Computed values

r2SCAN run on Al2BiSbO8 [Cmmm] (remark: without LO-TO splitting) finished: highest Γ-point phonon frequency = 784 1/cm
r2SCAN+rVV10 run on manganese aluminum boride MAB phase [Cmmm] finished: near-Fermi-level density of states (DOS, window half-width ≈ 0.2 eV) = 0.319 states/eV per atom, spin polarization near E_F = 63.49 %, highest spin magnetic moment among all atomic sites = 0.528 Bohr magnetons [observed: ordered moment 0.71 μB (for Mn, at 1.6 K, by neutron diffraction)]
r2SCAN run on BeZnSeTe [R3m] finished: mean atomic volume = 22.6 Å³/atom
r2SCAN run on InGa5B2P8 [R3m] finished: mean atomic volume = 18.7 Å³/atom